DFT results

Task: estimate the r2SCAN+D3(BJ)-ATM result for Nb4CN3 (P3m1) (P3m1 order with 12% unlike pairs).
Answer: mean atomic volume 11.0 Å3/atom

Q: What does rigid-ion Morse (force field) give for Mg2ZnO3 (magnesium zinc oxide) (P-3m1) (+2.4% biaxial strain in the (0001) plane)?
A: The mean atomic volume is 9.7 Å3/atom.

Task: estimate the PBE+D3(BJ) result for GaSe (gallium selenide) (P6_3/mmc) (remark: doubtful).
Answer: mean atomic volume 24.7 Å3/atom
When GaSe (P-6m2) is measured, the volume is 24.14 Å³/atom (diffraction).

Task: estimate the PET-OMat-S (machine-learned potential) result for ordered Mg0.125Zn0.875O (Pm) (-1.6% biaxial strain in the (010) plane).
Answer: mean atomic volume 12.2 Å3/atom

Q: What does PBEsol give for Mg2SSe (P3m1)?
A: The mean atomic volume is 24.3 Å3/atom.

Q: What does PBEsol give for ZrPtSi (zirconium platinum silicide) (F-43m)?
A: The mean atomic volume is 18.7 Å3/atom.
Experiment gives ZrPtSi (Pnma) a volume of 16.17 Å³/atom (295 K, diffraction).

Task: estimate the PET-OMat-S (machine-learned potential) result for PdNiGeSi (Pmm2) (at 4.5 GPa).
Answer: mean atomic volume 13.5 Å3/atom

Q: What does PBEsol give for BaCuTiO4 (barium copper titanium oxide) (I4mm) (at 8 GPa)?
A: The mean atomic volume is 11.9 Å3/atom.

Task: estimate the PBE result for TiTaNb5N7 (titanium tantalum niobium nitride) (I4mm) (at 8 GPa).
Answer: mean atomic volume 10.4 Å3/atom

Task: estimate the r2SCAN result for ordered Zn0.5Cd0.5WO4 (P2) (+0.8% uniaxial strain along [100]).
Answer: mean atomic volume 11.9 Å3/atom

Q: What does MACE-MPA-0 (machine-learned potential) give for HfTaCN (P3m1)?
A: The mean atomic volume is 11.8 Å3/atom.

Task: estimate the PBEsol result for zinc blende CdS (F-43m) (at 8 GPa).
Answer: mean atomic volume 22.4 Å3/atom
When CdS (F-43m) at ambient pressure is measured, the volume is 24.81 Å³/atom (diffraction).

Q: What does PBE give for Ga2Ge2O7 (Fd-3m)?
A: The mean atomic volume is 10.0 Å3/atom.

Q: What does PBE give for the Fe-Co-Ni compound FeCoNi (P3m1)?
A: The mean atomic volume is 11.2 Å3/atom.

Task: estimate the PBEsol result for PtNi2 (P2/m).
Answer: mean atomic volume 12.1 Å3/atom

Q: What does PBE give for ordered YSc0.5Al0.5N2 (P2/m) (at 6 GPa)?
A: The mean atomic volume is 12.1 Å3/atom.

Task: estimate the rev-vdW-DF2 result for MoReSe4 (molybdenum rhenium selenide) (P-6m2).
Answer: mean atomic volume 20.2 Å3/atom

Task: estimate the r2SCAN result for PbCdSe2 (lead cadmium selenide) (R-3m) (+1.5% biaxial strain in the (0001) plane).
Answer: mean atomic volume 26.4 Å3/atom

Q: What does MACE-MPA-0 (machine-learned potential) give for Mo2CoS4 (molybdenum cobalt sulfide) (C2/m) (-2.25% biaxial strain in the (010) plane)?
A: The mean atomic volume is 14.9 Å3/atom.
Experiment gives unstrained Mo2CoS4 (C2/m) a volume of 15.82 Å³/atom (diffraction).

Task: estimate the PBEsol result for NaBiSe2 (sodium bismuth selenide) (R-3m).
Answer: mean atomic volume 26.4 Å3/atom

Q: What does PET-OMat-S (machine-learned potential) give for Sr3Nb2S7 (strontium niobium sulfide) (C2/m) (at 1 GPa)?
A: The mean atomic volume is 23.7 Å3/atom.

Q: What does MACE-MPA-0 (machine-learned potential) give for GeSi2N4 (Pm)?
A: The mean atomic volume is 11.2 Å3/atom.

Task: estimate the LDA result for Fe2CoNi (P4/mmm) (+0.5% uniaxial strain along [001]).
Answer: mean atomic volume 10.6 Å3/atom

Task: estimate the PBEsol result for MgZnS2 (Cm) (+2.4% biaxial strain in the (001) plane).
Answer: mean atomic volume 21.4 Å3/atom